Experimentally, HgS (α (cinnabar, hexagonal), P3121) has a band gap of 2.0 eV. According to hybrid DFT (HSE06), HgS (P6_3mc) (P63mc starting geometry (form 1)) has a calculated Eg^dir of 0.433 eV.
Experiment gives CaF2 (Fm-3m) a smallest direct gap of 12.1 eV (far-UV reflectance). At the GW (G₀W₀@PBEsol) level, CaF2 (Fm-3m) shows a calculated Eg^dir of 10.95 eV.
According to DFT (r2SCAN), Sr2TiSnO6 (Fm-3m) has a calculated Eg^dir of 3.588 eV.
At the GW (G₀W₀@PBE) level, HfSnS2Se2 (P3m1) (+1.5% biaxial strain in the (0001) plane) shows a calculated Eg^dir of 1.936 eV.
At the DFT (PBEsol) level, InAlO3 (P63/mmc) shows a calculated Eg^dir of 2.595 eV.
According to hybrid DFT (HSE06), a 2D sheet of CuCl has a calculated Eg^dir of 3.324 eV.
Experimentally, AlSb (F-43m) has a smallest direct gap of 2.3 eV (300 K). According to GW (G₀W₀@LDA), wurtzite AlSb has a calculated Eg^dir of 1.327 eV.
According to GW (G₀W₀@PBE), SnGeSeTe (Pmc21) (+2% biaxial strain in the (100) plane) has a calculated Eg^dir of 1.032 eV.
According to PBE0, CaPbSn2O6 (Amm2) has a calculated Eg^dir of 4.335 eV.
According to hybrid DFT (HSE06), CdIn2O4 (Imma) (+1.5% biaxial strain in the (001) plane) has a calculated Eg^dir of 1.641 eV.
According to rev-vdW-DF2, WMo3Se4Te4 (Imm2) has a calculated Eg^dir of 0.941 eV.
At the DFT (LDA) level, BiSb3Se3Te3 (Cm) (remark: doubtful: the gap is so narrow that the bands may be crossed or inverted) shows a calculated Eg^dir of 0.088 eV.